Simulation summary

1. Be3BN3 in P63: r2SCAN+rVV10 formation enthalpy -1.10 eV/atom
2. Li2SnTeO6 in Pnn2: r2SCAN+rVV10 formation enthalpy -1.81 eV/atom
3. cuprous chloride-IV: r2SCAN meta-GGA formation enthalpy -0.53 eV/atom; vs measured: CuCl (F-43m): formation enthalpy = -135 kJ/mol (298 K)
4. tungsten digermanide (WGe2) in I4/mmm: r2SCAN+rVV10 formation enthalpy 0.09 eV/atom
5. La2OsSiAs in P4/nmm: r2SCAN meta-GGA formation enthalpy -1.14 eV/atom
6. rubidium metazirconate (Rb2ZrO3) in Cmcm: r2SCAN+rVV10 formation enthalpy -2.71 eV/atom
7. LiCr4Ga8 in I4/mmm: r2SCAN meta-GGA formation enthalpy -0.12 eV/atom
8. NaCaBiCl6 in P312: r2SCAN+rVV10 formation enthalpy -1.95 eV/atom
9. Pb3ZnSnGe4O14 in C2: DFT (PBEsol) formation enthalpy -1.56 eV/atom
10. Al4As3P in P3m1: r2SCAN meta-GGA formation enthalpy -0.64 eV/atom
11. Ba5Nb2O10 in C2: r2SCANh formation enthalpy -3.09 eV/atom
12. CuSbS2 in C2/m: DFT (PBE) formation enthalpy -0.23 eV/atom; vs measured: CuSbS2 (Pnma): formation enthalpy = -126.9 kJ/mol, or -0.3288 eV/atom (powder, 298 K, EMF with a Cu+ solid electrolyte)
13. TlLuTe2 in P-3m1: r2SCAN+rVV10 formation enthalpy -1.13 eV/atom
14. Nb2Ni3Pt10 in C2/m: DFT (PBE) formation enthalpy -0.33 eV/atom
15. CaCuBi in P63/mmc: r2SCAN+rVV10 formation enthalpy -0.57 eV/atom
16. CsAcBe4N4 in P4/nbm: r2SCAN+rVV10 formation enthalpy -1.15 eV/atom
17. Re5Al4Si6 in I4: r2SCAN meta-GGA formation enthalpy -0.45 eV/atom
18. BaLa2Au3Si3 in P-6m2: DFT (PBE) formation enthalpy -0.78 eV/atom
19. CuAlGeSe4 in I-4: r2SCAN+rVV10 formation enthalpy -0.54 eV/atom
20. AcNi2 in P6/mmm: DFT (PBE) formation enthalpy -0.27 eV/atom
21. lanthanum rhodium oxide (LaRhO3) in R-3c: r2SCAN meta-GGA formation enthalpy -2.37 eV/atom
22. BaLaAu in P63/mmc: r2SCAN+rVV10 formation enthalpy -0.41 eV/atom
23. LiTiTe2 in P-3m1: r2SCAN+rVV10 formation enthalpy -0.98 eV/atom
24. Rh3SnSi2 in Cmcm: r2SCAN meta-GGA formation enthalpy -0.66 eV/atom
25. Ni4Sb in C2/m: r2SCAN meta-GGA formation enthalpy -0.05 eV/atom
26. NiRhSb2Te2 in Pm: r2SCAN meta-GGA formation enthalpy -0.36 eV/atom
27. LuTcO5 in I-4: r2SCAN+rVV10 formation enthalpy -2.19 eV/atom
28. PrPd2H2 in P6/mmm: r2SCAN meta-GGA formation enthalpy -0.57 eV/atom
29. Ta2Co in I4/mcm: r2SCAN meta-GGA formation enthalpy -0.18 eV/atom
30. AlHF2 in C2: r2SCAN+rVV10 formation enthalpy -2.60 eV/atom
31. BaY2PdO5 in P4/mbm: r2SCAN meta-GGA formation enthalpy -2.96 eV/atom
32. Ti(HPO3)2 in P-3: r2SCAN+rVV10 formation enthalpy -2.19 eV/atom